{"formula": "SnGe", "sg": "F-43m", "case": "-1.5% biaxial strain in the (110) plane", "xc": "DFT-PBE", "mass per unit volume [g/cc]": 5.388, "mean nearest-neighbour (NN) spacing [Å]": 2.669, "distance from germanium to the closest atom in its first coordination shell [Å]": 2.669, "longest Ge–X distance (X = first-shell neighbor) [Å]": 2.683, "lattice strain perpendicular to the (110) planes [%]": 0.969}
{"formula": "orthorhombic Sn3HfO8", "sg": "No. 47", "case": "(010)-plane biaxial strain: +4.5%", "xc": "DFT-PBEsol", "remark": "doubtful", "static εr": 22}
{"formula": "corundum-type diindium trioxide", "case": "+3% strain applied along the [0001] axis", "xc": "mBJ", "electron band mass [m₀]": 0.28, "measured": "unstrained In2O3 (Ia-3): electron mass 0.3 m_e (density-of-states)"}
{"formula": "6H-carborundum", "case": "+2.4% biaxial (11-20) strain at constant perpendicular cell length", "xc": "DFT-PBEsol", "calculated bandgap energy [eV]": 1.7, "measured": "unstrained SiC (6-layer polytype, P63mc): band gap 3.02 eV (an indirect gap, less the exciton's binding energy, at 4.2 K, by photoluminescence)"}
{"formula": "rhombohedral InGaPAs", "sg": "No. 160", "xc": "DFT-PBEsol", "formation energy [eV atom⁻¹]": -0.2}
{"formula": "ZrTiC2", "sg": "R-3m", "xc": "DFT (LDA)", "volume per atom [A^3/atom]": 11}
{"formula": "orthorhombic GeTeSe4", "sg": "No. 65", "case": "at p = 1.5 GPa", "xc": "DFT-PBEsol", "volume per atom [A^3/atom]": 26}
{"formula": "trigonal LaMn2SbBi", "sg": "No. 156", "xc": "DFT-r2SCAN", "DOS within ~0.2 eV of EF [states/eV per atom]": 0.476, "spin polarization around the Fermi energy [%]": -0.42, "max. atomic spin moment ms [Bohr magnetons]": 3.958}
{"formula": "rhombohedral manganic oxide", "sg": "No. 167", "case": "alternating spin-up and spin-down (10-10) planes", "xc": "DFT-PBEsol", "remark": "doubtful", "max. atomic spin moment ms [Bohr magnetons]": 2.870, "measured": "Mn2O3 (Pbca): ordered moment 3.5 μB (for Mn, 2 K, neutron powder diffraction)"}
{"formula": "trigonal CaMg2PBi", "sg": "No. 156", "case": "(11-20)-plane biaxial strain: +2.4%", "xc": "DFT-PBEsol", "calculated bandgap energy [eV]": 0.3}
{"formula": "Sn2CO2", "sg": "I-4m2", "xc": "MACE-MPA-0+D3(BJ) (machine-learned potential)", "formation energy [eV atom⁻¹]": -0.6}
{"formula": "tetragonal HfZrBa2O6", "sg": "No. 123", "xc": "DFT-PBEsol", "electron band mass [m₀]": 0.47}
{"formula": "trigonal GaScTe3", "sg": "No. 156", "xc": "PBE+D3(BJ)", "volume per atom [A^3/atom]": 31}
{"formula": "Mo4S7Se", "sg": "Pm", "xc": "PBE+D3(BJ)", "volume per atom [A^3/atom]": 18}
{"formula": "hexagonal NbScB4", "sg": "No. 191", "xc": "DFT (LDA)", "formation energy [eV atom⁻¹]": -1.0}
{"formula": "monoclinic HgMn4O8", "sg": "No. 12", "xc": "DFT-PBE", "average nearest-neighbor distance at the 6-coordinate Hg site [Å]": 3.672}